Calculated properties

CHGNet 0.3.0 (machine-learned potential) run on Pb2MgSnTe4 (R3m), -1% biaxial strain in the (11-20) plane finished: mean atomic volume = 32.6 Å3/atom
r²SCAN run on Mg3SnS4 (P4/mmm, no. 123) finished: mean atomic volume = 19.7 Å3/atom
SOGGA run on NiAlO3 (R-3, no. 148) finished: mean atomic volume = 8.7 Å3/atom
HSE06 run on 3R-AgAlO2 finished: mean atomic volume = 11.0 Å3/atom; vs measured: AgAlO2 (P63/mmc): volume = 11.09 Å³/atom (diffraction)
PBEsol run on wurtz-stannite Ag2CdSiS4, under biaxial strain of +2.4% in the (010) plane finished: mean atomic volume = 21.9 Å3/atom
MACE-MPA-0+D3(BJ) (machine-learned potential) run on As4Se5 (P21/m, no. 11) finished: mean atomic volume = 28.0 Å3/atom
LDA run on TiAu2 (I4/mmm, no. 139), +2.4% [100] uniaxial strain finished: mean atomic volume = 16.1 Å3/atom; vs measured: unstrained TiAu2 (I4/mmm): volume = 16.74 Å³/atom (diffraction)
EAM (force field) run on FePt4 (C2/m, no. 12) finished: mean atomic volume = 14.2 Å3/atom